SiTe (silicon monotelluride) (space group #36)
functional: r2SCAN+rVV10
atomic volume: 28.7 Å³ per atom

Pt2ZnGa (space group P4/mmm)
functional: optB86b-vdW
atomic volume: 14.6 Å³ per atom

Ag5CuO8 (space group #2)
functional: r2SCAN+U
atomic volume: 12.5 Å³ per atom

NaGaGeO4 (space group Pnma)
functional: DFT-HSE06
atomic volume: 10.3 Å³ per atom

Ba4Sn (space group #125)
functional: DFT-r2SCAN
atomic volume: 56.8 Å³ per atom

As4Cs3LiSi4Te4 (space group #160)
functional: DFT-r2SCAN
atomic volume: 49.2 Å³ per atom

LiCm7O12 (space group R-3)
functional: DFT-r2SCAN
atomic volume: 14.6 Å³ per atom

Cs5P3Sn (space group #14)
functional: DFT-r2SCAN
atomic volume: 38.1 Å³ per atom

Cu3O6W (space group #206)
functional: r2SCAN+U
atomic volume: 10.9 Å³ per atom
observed: Cu3O6W (Pa-3): volume = 11.75 Å³/atom (diffraction)

Ge4S5 (space group I4/m)
functional: r2SCAN+rVV10
atomic volume: 19.4 Å³ per atom

Ca2MgS3 (space group P-3m1)
functional: DFT-HSE06
atomic volume: 21.2 Å³ per atom

CsHgAlSe3 (space group P21/c)
functional: DFT-r2SCAN
atomic volume: 33.9 Å³ per atom